orthorhombic BaIrLi$_2$ (Cmcm, no. 63) was studied in optB86b-vdW, where its cell volume per atom equals 22.5 A^3/atom.
Within r2SCAN, orthorhombic CoSSb (Pca2$_1$, no. 29) is found to have a cell volume per atom of 16.6 A^3/atom. As measured, CoSSb (Pmn21) has a volume of 17.15 Å³/atom (diffraction).
Within r2SCAN, h-O$_3$W (P6$_3$/mcm, no. 193) is found to have a cell volume per atom of 15.0 A^3/atom. Experimentally, O3W (P21/c) has a volume of 13.24 Å³/atom (diffraction).
monoclinic Nd$_2$O$_6$S (C2/c, no. 15) was studied in r2SCAN+rVV10, where its cell volume per atom equals 12.9 A^3/atom. As measured, Nd2O6S (I222) has a volume of 12.90 Å³/atom (300 K, diffraction).
Sc2ZnC2 (I4/mmm) was studied in r2SCAN, where its cell volume per atom equals 13.8 A^3/atom.
NbCu2 (P6/mmm) (no spin) was studied in r2SCAN, where its cell volume per atom equals 13.5 A^3/atom.
cubic Al$_2$HgO$_4$ (Fd-3m, no. 227) was studied in r2SCAN, where its cell volume per atom equals 10.8 A^3/atom.
triclinic CaMo$_6$S$_8$ (P-1, no. 2) was studied in r2SCAN, where its cell volume per atom equals 18.8 A^3/atom.
Within r2SCAN, CoPt2 (I41/amd) is found to have a cell volume per atom of 14.2 A^3/atom.
Within r2SCANh, Ge2Si (P42/ncm) is found to have a cell volume per atom of 22.4 A^3/atom.
Within r2SCAN+rVV10, orthorhombic LaScTe$_6$ (Pmmn, no. 59) is found to have a cell volume per atom of 30.2 A^3/atom.
orthorhombic MgN$_2$Sn was studied in HSE06, where its cell volume per atom equals 13.8 A^3/atom.
Within r2SCAN, monoclinic O$_8$Sc$_4$Ti (Cm, no. 8) is found to have a cell volume per atom of 12.8 A^3/atom.
Within r2SCAN, NaAgIn2O4 (P63/mmc) is found to have a cell volume per atom of 13.5 A^3/atom.
Within r2SCAN, cubic Al$_4$MgS$_7$ (F-43m, no. 216) is found to have a cell volume per atom of 23.6 A^3/atom.
beta-Lu$_2$O$_7$Si$_2$ was studied in HSE06, where its cell volume per atom equals 12.6 A^3/atom. As measured, it has a volume of 12.51 Å³/atom (293 K, diffraction).
Within r2SCAN+U, cubic O$_4$SrW (Ia-3d, no. 230) is found to have a cell volume per atom of 17.0 A^3/atom.
Within r2SCAN, ZnGa2SnP4 (P-42m) is found to have a cell volume per atom of 21.4 A^3/atom.
Within r2SCAN+D4, trigonal Cu$_2$Li$_4$Te$_3$ (P-3m1, no. 164) is found to have a cell volume per atom of 20.9 A^3/atom.
Within r2SCAN, Sm$_{3}$LiSiTe$_{3}$S$_{4}$ (P6$_{3}$) is found to have a cell volume per atom of 24.8 A^3/atom.
Within r2SCAN+rVV10, orthorhombic ordered ZnAs$_{0.5}$P$_{0.5}$ (P2$_1$2$_1$2$_1$, no. 19) is found to have a cell volume per atom of 18.1 A^3/atom.
Within r2SCAN, rhombohedral Cl$_2$Cu$_2$S$_2$Sn (R-3m, no. 166) is found to have a cell volume per atom of 21.3 A^3/atom.
Within r2SCAN, rhombohedral H$_2$N$_6$TiZr$_6$ (R3m, no. 160) is found to have a cell volume per atom of 11.1 A^3/atom.
Within r2SCAN, zinc-blende MnSe is found to have a cell volume per atom of 24.9 A^3/atom. As measured, it has a volume of 24.64 Å³/atom (diffraction).